Al2PSb [P-4m2], +3.6% shear strain between [110] and [001] by GGA-PBEsol → ⟨dNN⟩ 2.463 Å, shortest P nearest-neighbour distance 2.415 Å, maximum distance from P to its first-shell neighbors 2.435 Å
1T-PtSe2 by r²SCAN (remark: doubtful) → mean density of states in a window of roughly ±0.2 eV centred on EF 0.184 states/eV per atom, avg. Fermi velocity vF 3.835 10⁵ m/s
Hg2AsI [P3m1, no. 156] by PET-MAD-S 1.6 (machine-learned potential) → lowest Γ-point phonon frequency excluding acoustic modes (imaginary reported as negative) 16.15 cm⁻¹
HfSSe [P3m1, no. 156] by PET-MAD-S 1.6+D3(BJ) (machine-learned potential) → B0 38 GPa
ScC2 [P6/mmm, no. 191], on the lattice of ScB2 by GGA-PBEsol → mean density of states in a window of roughly ±0.2 eV centred on EF 0.516 states/eV per atom, avg. Fermi velocity vF 5.771 10⁵ m/s, direction-averaged ωp 7.635 eV, unscreened plasma energy in the basal plane 8.430 eV, Drude plasma frequency for light polarized along c 5.724 eV, direction-averaged ρλ 5.724 10⁻¹⁶ Ω m²
Te2SeO9 [P-3m1, no. 164], at 12 GPa by GGA-PBE (remark: doubtful) → mean density of states in a window of roughly ±0.4 eV centred on EF 0.257 states/eV per atom
WC-type NbN by GGA-PBE → atomic volume 10.9 Å³ per atom [observed: volume 10.44 Å³/atom (diffraction)]
Sb2Te3 [R-3m, no. 166], +1% biaxial strain in the (0001) plane by PET-MAD-S 1.6+D3(BJ) (machine-learned potential) (remark: without LO-TO splitting) → highest Γ-point phonon frequency 176 cm⁻¹ [observed: unstrained Sb2Te3 (rhombohedral, R-3m): highest zone-centre phonon 165 cm⁻¹ (Raman spectroscopy)]
C5Si3 [P3m1, no. 156] by PET-OMAD-S (machine-learned potential) → atomic volume 9.0 Å³ per atom
TaSe2, two-dimensional crystal, +2% biaxial strain in its plane by GGA-PBEsol (remark: without LO-TO splitting) → highest Γ-point phonon frequency 249 cm⁻¹
paraelectric SbSI [Pnma], -1.2% uniaxial strain along [010] by rev-vdW-DF2 → energy difference ΔE with respect to the unstrained lattice 0.715 meV atom⁻¹, uniaxial stress (tension positive) -0.626 GPa
Zr2MoRu3Si3 [Amm2], -1% uniaxial strain along [100] by PET-OMat-S (machine-learned potential) → energy difference ΔE with respect to the unstrained lattice 0.708 meV atom⁻¹, uniaxial stress (tension positive) -1.092 GPa
ZrV3N4 [R-3m], at 2 GPa by PET-OMAD-S (machine-learned potential) → atomic volume 9.2 Å³ per atom
Gd2Ti2O5Te2 [I4/mmm, no. 139] by PBE+U → lattice parameter along the a axis 3.888 Å, lattice parameter c 27.62 Å
CaNb2O6 [Pbcn, no. 60] by LDA (remark: doubtful) → electron band mass 4.09 mₑ
NiRhAl2 [P4/mmm, no. 123], at 12 GPa by GGA-PBEsol → atomic volume 11.8 Å³ per atom
Ga2B2N3As [Pmm2, no. 25], at 8 GPa by LDA → atomic volume 11.6 Å³ per atom
HfV4C2N3 [R3m], at 8 GPa by GGA-PBE → atomic volume 9.3 Å³ per atom
CaCl2-type CaBr2 [Pnnm, no. 58] by PBE+SOC → theoretical bandgap 4.44 eV
CdZn3O4, two-dimensional crystal by RPBE (remark: doubtful) → electron affinity χ 3.69 eV
Pd3NiGe2Si2 [Pm, no. 6] by MACE-MPA-0 (machine-learned potential) (remark: without LO-TO splitting) → highest Γ-point phonon frequency 338 cm⁻¹
Sr2RuPbO6 [I4/m] by GGA-PBEsol → atomic volume 13.8 Å³ per atom
InGaAl2O6 [R3, no. 146], at 7.5 GPa by GGA-PBEsol → lowest Γ-point phonon frequency excluding acoustic modes (imaginary reported as negative) 164.9 cm⁻¹, mean clamped-ion dielectric constant 3.877, direction-averaged n(0) 1.969, ne − no -0.011
Ca2OF2 [Cmmm, no. 65], at 3 GPa by LDA (remark: doubtful) → hole effective mass mh* harmonically averaged over directions 2.496 mₑ